Calculated properties

With r²SCAN+SOC, we obtain for alpha-Ta2C (P-3m1) an atomic volume of 13.8 Å³/atom. In the lab, it shows a volume of 13.77 Å³/atom (293 K, diffraction).
Calculations on CuCoS2 (P21/m) with r²SCAN+rVV10 yield an atomic volume of 15.8 Å³/atom.
Calculations on MgHgSe2 (C2/m) with r²SCAN-L yield an atomic volume of 25.5 Å³/atom.
With MACE-MPA-0 (machine-learned potential), we obtain for PdNi2Pt6Co3 (No. 2) an atomic volume of 14.0 Å³/atom.
With SevenNet-0 (machine-learned potential), we obtain for Ag2CaSiSe4 (No. 121) an atomic volume of 24.7 Å³/atom.
With PET-OMAD-S (machine-learned potential), we obtain for Mg3ZnSn2O8 (R-3m) an atomic volume of 11.4 Å³/atom.
With MACE-MPA-0 (machine-learned potential), we obtain for CuLu3O6 (No. 2) (uniaxial [100] strain of +1%) an atomic volume of 12.4 Å³/atom.
Calculations on MgNa2SnSSe3 (Cm) with DFT-PBEsol yield an atomic volume of 28.6 Å³/atom.
Calculations on MgAu2ZnGa (P3m1) with DFT-PBEsol yield an atomic volume of 18.0 Å³/atom.
Calculations on InTl3La6 (No. 25) with DFT-r2SCAN yield an atomic volume of 33.0 Å³/atom.
With DFT-PBEsol, we obtain for HgKF (No. 129) an atomic volume of 23.5 Å³/atom.
Calculations on Ta3ZnB8 (No. 191) with SevenNet-0 (machine-learned potential) yield an atomic volume of 9.2 Å³/atom.